First-principles data

| compound | space group | system | theory | remark | maximum atom-resolved spin moment [μ_B] | measured |
|---|---|---|---|---|---|---|
| CrBr3 | - | sheet | PBEsol | - | 2.767 | - |
| Al2TaVO8 | Cm | neutral Al vacancy (site 1 of 2), 36-atom cell | PBEsol+U | doubtful: differences from other cells or methods may come from unequal k-meshes, smearings or other settings | 0.469 | - |
| cubic Laves phase cerium dialuminide | - | Sn incorporated on the Al sublattice (Sn_Al), sublattice concentration 1/16 | PBEsol | - | 0.629 | - |
| VNiSi | F-43m | - | PBE | - | 0.808 | - |
| rutile TiO2 | P42/mnm | V substituting for Ti, 1 in 8 | PBEsol | - | 0.831 | - |
| MnBi2Se2Te2 | R-3m | - | HSE06 | - | 4.429 | - |
| Co3ZnF8 | P2/m | - | r2SCAN | - | 2.646 | - |
| TiBiFeRuO6 | R3 | - | r2SCAN | - | 3.863 | - |
| rhombohedral Fe2S3O12 | - | - | PBEsol | - | 4.048 | Fe2S3O12 (monoclinic, P21/c): ordered moment 4.52 μB (for Fe, neutron diffraction) |
| Ba3CaRu2O9 | P63/mmc | - | AM05 | - | 1.175 | - |
| ScHO2 | Cmc21 | N substituting for O (3-fold site), 6.25% N | LDA | doubtful: the cells may differ in a second way, such as a distortion that only some of them made, so their differences needn't come from the stated change | 0.558 | - |
| KFeCl3 | Pnma | (001)-oriented surface, 14.2 Å slab | LDA | - | 3.472 | - |
| chromium orthoniobate (CrNbO4) | I-4m2 | (100)-oriented surface, 3.9 Å slab | AM05 | - | 2.685 | - |
| MnNiF4 | Cmmm | - | PBEsol | - | 4.335 | - |
| KMnS2 | C2/c | (001)-oriented surface, 9.7 Å slab | PBE | doubtful | 3.119 | - |
| cesium trichlorocobaltate(II) (CsCoCl3) | P6_3/mmc | - | HSE06 | - | 2.668 | ordered moment 3.11 μB (for Co, extrapolated to 0 K, by neutron diffraction, on a single crystal) |